Simulation summary

crystal	symmetry	case	theory	remark	result	expt.
HfTa3C4	P4/mmm	-	PET-OMat-S (machine-learned potential)	-	bulk elastic modulus 290 GPa	-
zinc-blende ZnSe	F-43m	at 1 gigapascals	GGA-PBEsol	without LO-TO splitting	ω_max(Γ) 215 1/cm	ZnSe (zinc blende, F-43m) at ambient pressure: highest zone-centre phonon 205 cm⁻¹ (powder, 300 K, Raman scattering)
LiSbTe2	R-3m	-	GGA-PBEsol	-	isotropic shear modulus μ (Hill approximation) 21.87 GPa; aggregate Young's modulus Y (VRH) 54.39 GPa; second-order elastic constant C11 71.89 GPa; second-order elastic constant C12 19.83 GPa; second-order elastic constant C13 22.06 GPa	-
body-centered cubic Li	-	(001) plane strained biaxially by -3%	optB88-vdW	-	V/N 20.0 A^3/atom	unstrained Li (Im-3m): volume 21.61 Å³/atom (293 K, diffraction)